r2SCAN gives ordered Si₀.₁₂₅Ge₀.₈₇₅ in Pmm2 a min. optical phonon freq. at Γ (imag. as negative) of 80.32 1/cm.
PBEsol gives high quartz (SiO₂) (remark: doubtful) a directionally averaged hole effective mass (harmonic mean) of 2.971 mₑ.
PBEsol predicts that MgGa₂GeN₄ in I-4 has a unit-cell edge length a of 4.504 Å, a c-axis lattice parameter of 9.098 Å, a density of 5.261 g cm⁻³, an average nearest-neighbor distance of 1.919 Å, a min. Mg–1NN distance of 2.044 Å and a d_max from Mg to its first coordination shell of 2.044 Å.
PET-OMat-S (machine-learned potential) gives CoNi₃Ge₂Si₂ in Pmm2 (remark: doubtful; without LO-TO splitting) a top zone-centre optical mode of 418 1/cm.
LDA predicts that ordered Mg₀.₅Zn₀.₅ in R-3m has a DOS within ~0.2 eV of EF of 0.388 states/eV per atom and an average electron speed at the Fermi level of 11.38 10⁵ m/s.
PBE+D3(BJ) predicts that VW₂NbS₈ in Pmm2 (-1.5% biaxial strain in the (010) plane) has a strain energy of 6.751 meV per atom and a mean in-plane stress (negative in compression) of -4.044 GPa.
HSE06 predicts that ordered PbHf₀.₅Ti₀.₅O₃ in R3m has a computed energy band gap of 4.0 eV.
r2SCAN gives Ba2GaNbO6 in Pmm2 (remark: doubtful) a directionally averaged hole effective mass (harmonic mean) of 1.459 mₑ.
PBEsol predicts that L10 NiFe in P4/mmm has a magnetic moment of 1.6 Bohr magnetons per atom. Experimentally, Fe0.5Ni0.5 (alloy, Fm-3m) has a saturation moment per atom of 1.69 μB (experimental value quoted from Swartzendruber et al.).
r2SCAN+rVV10 predicts that GeCr2SiS6 in R3 (remark: not the ground state) has a cell volume per atom of 19 Å3/atom.
GW (G0W0@PBE) gives SrSnBr₄ in P4/nmm a computed energy band gap of 3.8 eV.
GW (G0W0@PBE) predicts that AlSb (+3% biaxial strain in the (001) plane) has a computed smallest direct gap of 1.692 eV. In experiments on unstrained AlSb (zincblende, F-43m), the smallest direct gap is 2.3 eV (295 K, critical point E0, electroreflectance).
PBE+D3(BJ) gives NbWMo₂Se₈ in P3m1 (-1% biaxial strain in the (0001) plane) an out-of-plane strain normal to (0001) of 0.351 %.
PBEsol predicts that TaMnFe₄ in P6₃mc has a magnetic moment of 1.3 Bohr magnetons per atom.
PBEsol predicts that AgNi in P4/mmm (-2.4% uniaxial strain along [001]) has a cell volume per atom of 13 Å3/atom.
PBEsol predicts that ordered GeTe₀.₂₅Se₀.₇₅ in R3m (at 2 GPa) has a min. optical phonon freq. at Γ (imag. as negative) of 47.35 1/cm.